formula, space group, theory, result, experimental value
orthorhombic CsSc2Se6, No. 71, r2SCAN, energy of formation -1.3 eV/atom, -
MnPuF6, Fm-3m, r2SCAN+U, largest atomic moment 4.15 μB; lead of parallel spins over the best other order 31 meV per magnetic atom, -
tetragonal BaEuSi4, No. 119, r2SCAN, largest atomic moment 6.77 μB; magnetisation 0.00 T; size of the spin polarisation at Fermi level 0.0 %; lead of parallel spins over the best other order -9.5 meV per magnetic atom, -
tetragonal CePd2P2, No. 139, r2SCAN, largest atomic moment 0.87 μB; magnetisation 0.00 T; size of the spin polarisation at Fermi level 0.0 %; lead of parallel spins over the best other order -5 meV per magnetic atom, "saturation moment per atom 0.328 μB (ThCr2Si2-type tetragonal, single crystal, 2 K, SQUID magnetization)"